Calculated properties

Rb2Ni4Zn2O7 [P42/mnm, No. 136] | PBE+U | average volume per atom: 13 Å³ per atom
BaPd2PAs [P4/mmm], +3% biaxial strain in the (001) plane | GGA-PBE | average volume per atom: 23 Å³ per atom
SiS2-type BeI2 | r²SCAN+D4 | average volume per atom: 35 Å³ per atom [expt.: volume = 34.29 Å³/atom (diffraction)]
PtInGa [F-43m] | GGA-PBE | average volume per atom: 20 Å³ per atom
rhombohedral Sb | r²SCAN | average volume per atom: 31 Å³ per atom [expt.: volume = 30.21 Å³/atom (299 K, diffraction)]
C2Si3 [Cm, No. 8], uniaxial strain ε = -3.6% along [100] | MACE-MPA-0 (machine-learned potential) | average volume per atom: 12 Å³ per atom
Ge2Si3 [R3m, No. 160] | GGA-PBE | average volume per atom: 22 Å³ per atom
Mo5B2Si [I4/mcm, No. 140], under 5 GPa | GGA-PBEsol | average volume per atom: 12 Å³ per atom [expt.: Mo5B2Si (I4/mcm) at ambient pressure: volume = 12.46 Å³/atom (diffraction)]
Sr2TiSnO6 [P4mm, No. 99] | MACE-MPA-0 (machine-learned potential) | average volume per atom: 13 Å³ per atom
ZrTi3Si4 [Pm, No. 6] | PET-OMat-S (machine-learned potential) | average volume per atom: 16 Å³ per atom
CuSn3O4 [P4mm, No. 99], under 1 GPa | rev-vdW-DF2 | average volume per atom: 16 Å³ per atom
Al4As3PO16 [I-4, No. 82], uniaxial strain ε = +3% along [001] | PET-MAD-S 1.6 (machine-learned potential) | average volume per atom: 16 Å³ per atom
CaBaTi2O6 [P4/mmm, No. 123] | rigid-ion Morse (force field) | average volume per atom: 12 Å³ per atom
Hf3Ti3N4O6 [Cm, No. 8] | GGA-PBEsol | average volume per atom: 13 Å³ per atom
TiTaC2 [P4/mmm, No. 123] | GGA-PBEsol | average volume per atom: 10 Å³ per atom
δ1-MoN | PBE+D2 | average volume per atom: 10 Å³ per atom [expt.: MoN (P63mc): volume = 10.01 Å³/atom (diffraction)]
CaB6 [Pm-3m, No. 221], (110) plane strained biaxially by +2.4% | rVV10 | average volume per atom: 10 Å³ per atom [expt.: unstrained CaB6 (Pm-3m): volume = 10.17 Å³/atom (diffraction)]
BCT-ZnO, (001) plane strained biaxially by +0.5% | GGA-PBE | average volume per atom: 13 Å³ per atom [expt.: unstrained ZnO (P63mc): volume = 11.90 Å³/atom (298 K, diffraction)]
4H-SiC, initially P63mc, polymorph 1 | PBE+D3(BJ) | average volume per atom: 10 Å³ per atom [expt.: SiC (R3m): volume = 10.36 Å³/atom (diffraction)]
NiSi2 [Fm-3m], at 9 GPa | GGA-PBEsol | average volume per atom: 12 Å³ per atom [expt.: NiSi2 (Fm-3m) at ambient pressure: volume = 13.17 Å³/atom (diffraction)]
W4Mo [R-3m, No. 166] | PET-OMAD-S (machine-learned potential) | average volume per atom: 16 Å³ per atom
InAlP2 [P-4m2, No. 115], uniaxial strain ε = -1% along [001] | GFN1-xTB (tight binding) | average volume per atom: 24 Å³ per atom
Ta4VN5 [P-6m2, No. 187] | r²SCAN | average volume per atom: 10 Å³ per atom
pyrite PtP2 | r²SCAN | average volume per atom: 16 Å³ per atom [expt.: volume = 15.40 Å³/atom (diffraction)]